First-principles data

formula & space group & system & method & remark & result & experiment \\
\hline
Pb$_4$CdSnTe$_6$ & P-3m1 & - & GGA-PBEsol & without LO-TO splitting & top zone-centre optical mode 130 cm^-1 & - \\
Hf3B4 & Immm & - & PET-OMAD-S (machine-learned potential) & - & volume per atom 11.4 Å3/atom & - \\
MgAs2 & I4122 & - & SevenNet-0 (machine-learned potential) & - & volume per atom 24.8 Å3/atom & - \\
YZn$_5$ & F-43m & - & MACE-MPA-0 (machine-learned potential) & - & volume per atom 17.7 Å3/atom & YZn5 (P6/mmm): volume 17.00 Å³/atom (diffraction) \\
InAl$_2$SbAs$_2$ & P3m1 & - & r²SCAN & - & hole eff. mass (directional harmonic avg.) 0.184 m_e; isotropic shear modulus μ (Hill approximation) 34.44 GPa; Hill-averaged Young's modulus 87.13 GPa; second-order elastic constant C$_{11}$ 113.1 GPa; second-order elastic constant C$_{12}$ 38.23 GPa & - \\
CaYPt$_2$ & P4/mmm & +1.5% uniaxial strain along [001], other dimensions held & PET-OMat-S (machine-learned potential) & without LO-TO splitting & top zone-centre optical mode 213 cm^-1 & - \\
YIn$_2$GaN$_4$ & P-42m & - & GGA-PBEsol & - & second-order elastic constant C$_{13}$ 120.1 GPa; second-order elastic constant C$_{33}$ 162.2 GPa; second-order elastic constant C$_{44}$ 68.46 GPa; Poisson's ratio (Voigt–Reuss–Hill average) 0.351; longitudinal sound speed in the polycrystalline material 5.672 km/s; shear sound speed (polycrystalline) 2.717 km/s & - \\
LaHCl2 & R3m & - & PET-MAD-S 1.6+D3(BJ) (machine-learned potential) & without LO-TO splitting & top zone-centre optical mode 1078 cm^-1 & - \\
AgGaSe$_2$ & P-4m2 & - & HSE & - & volume per atom 25.1 Å3/atom & AgGaSe2 (I-42d): volume 24.42 Å³/atom (diffraction) \\
MgCd$_2$S$_3$ & P-3m1 & -1.5% biaxial strain in the (0001) plane & HSE & - & calculated E$_g$ 1.84 eV & - \\
ReB2-type RuB2 & P63/mmc & +2% uniaxial strain along [0001] & HSE & without LO-TO splitting & top zone-centre optical mode 700 cm^-1 & - \\
MgAl$_2$Se$_4$ & I-42m & +3% biaxial strain in the (001) plane, other dimensions held & GGA-PBEsol & - & calculated smallest valence-to-conduction band gap at the same k-point 1.876 eV & - \\